First-principles data

## ordered In0.5Ga0.5P0.5Sb0.5 [Pmm2], -1.6% biaxial strain in the (010) plane
optB88-vdW results
calculated bandgap energy: 0.0 eV

## VNb2Hf2C5 [R3m]
DFT (PBE) results
remark: doubtful: it includes the strain energy of another functional's geometry
E_f: -0.7 eV atom⁻¹

## SnSi5C6 [P3m1]
PET-OMat-S (machine-learned potential) results
bulk modulus K: 183 GPa

## Hg3SeTe2 [P3m1]
DFT (PBEsol) results
E_f: -0.1 eV atom⁻¹

## NaMnP3O9 [P-6c2]
PBE+U results
largest on-site spin moment: 4.670 μB

## PbCo4Fe2Si [R-3m]
DFT-LDA results
calculated bandgap energy: 0.0 eV

## beta-BeO, +2% biaxial strain in the (001) plane, other dimensions held
PBEsol+D3 results
strain energy Es: 6.767 meV per atom
mean biaxial stress (tension positive): 7.665 GPa

## Ga2AlN3 [I-4m2]
DFT (PBEsol) results
electron effective mass m*: 0.21 m0

## HgAl2Te4 [I-4], at 2 GPa
DFT (PBEsol) results
hole conductivity effective mass (directional harmonic mean): 0.225 m0

## alpha-Ca
DFT-LDA results
average vF: 3.234 10⁵ m/s
relative energy vs. the I4/mmm polymorph: -11.40 meV per atom

## Be3CoO4 [Amm2]
DFT (PBE) results
remark: not the ground state
calculated bandgap energy: 0.2 eV

## Mn2La2O3Se2 [I4/mmm], spins ferromagnetic
DFT (PBEsol) results
net spin moment: 1.1 μB/atom

## half-Heusler BiCoZr, -1.5% uniaxial strain along [001]
DFT (PBEsol) results
volume per atom: 19 Å³/atom

## 1T-HfSe2 [P-3m1], +1.5% biaxial strain in the (0001) plane
r²SCAN+rVV10 results
strain energy Es: 4.951 meV per atom
mean biaxial stress (tension positive): 2.112 GPa

## Co3MnLi4O8 [P2/m]
DFT (PBE) results
unit cell dimension a: 4.950 angstrom
cell parameter along the b axis: 5.778 angstrom
cell parameter along the c axis: 5.039 angstrom
theoretical density: 4.720 g/cc
mean nearest-neighbor separation: 1.977 angstrom
lattice parameter β (conventional cell): 108.9 degrees

## ordered ZnSn0.5Si0.5O3 [R3]
optB88-vdW results
electron effective mass m*: 0.24 m0

## Al3P2As [P3m1]
DFT-LDA results
electron effective mass m*: 0.32 m0

## VW [R-3m]
MACE-MPA-0 (machine-learned potential) results
E_f: -0.1 eV atom⁻¹

## dhcp Au
WC+SOC results
average DOS within approximately ±0.2 eV of the Fermi level: 0.309 states/eV per atom

## breithauptite (NiSb) [P63/mmc]
TPSS results
calculated bandgap energy: 0.0 eV

## AuAlO2 [R-3m], at 1.5 GPa
DFT (PBE) results
calculated bandgap energy: 0.0 eV

## SrHF [F-43m], +1.5% biaxial strain in the (001) plane, other dimensions held
DFT (PBEsol) results
static relative permittivity: 9

## TlFe3Te3 [P63/m], +2.4% uniaxial strain along [0001]
DFT-LDA results
net spin moment: 0.9 μB/atom

## SnMgO2 [P4mm]
PBEsol0 results
calculated bandgap energy: 2.9 eV

## OsZnSrO4 [I4mm], at 3 GPa
DFT (PBE) results
average DOS within approximately ±0.2 eV of the Fermi level: 0.421 states/eV per atom

## MnCo3 [P4/mmm]
r²SCAN+rVV10 results
average DOS within approximately ±0.2 eV of the Fermi level: 0.759 states/eV per atom
average vF: 2.909 10⁵ m/s
spin polarization ratio near the Fermi energy: -64.71 %
largest on-site spin moment: 3.317 μB
measured: Co0.75Mn0.25 (alloy, Fm-3m): ordered moment 0.6 μB (for Co, average moment)

## NiCo2Fe [P4/mmm]
EAM (force field) results
Voigt–Reuss–Hill shear modulus: 57.15 GPa
Young's modulus (Voigt–Reuss–Hill average): 153.3 GPa
single-crystal elastic constant C11: 192.0 GPa
single-crystal elastic constant C12: 144.9 GPa
single-crystal elastic constant C13: 146.7 GPa
single-crystal elastic constant C33: 190.2 GPa

## ordered SnS1.5Se0.5 [Cm]
PBE+D3(BJ) results
remark: without LO-TO splitting
highest Γ-point phonon frequency: 319 cm⁻¹

## NbLuO4 [P-4m2], at 7.5 GPa
r2SCAN meta-GGA results
calculated bandgap energy: 1.7 eV

## CoNiTi2O6 [R3], +1.5% uniaxial strain along [0001], other dimensions held
MACE-MPA-0 (machine-learned potential) results
strain energy Es: 1.963 meV per atom
uniaxial stress σ (positive in tension): 4.000 GPa

## K3ClI2 [P-3m1], +2.4% biaxial strain in the (11-20) plane
PBE0 results
calculated bandgap energy: 5.3 eV

## face-centered cubic Nb
rSCAN results
volume per atom: 19 Å³/atom
measured: Nb (Im-3m): volume 17.98 Å³/atom (diffraction)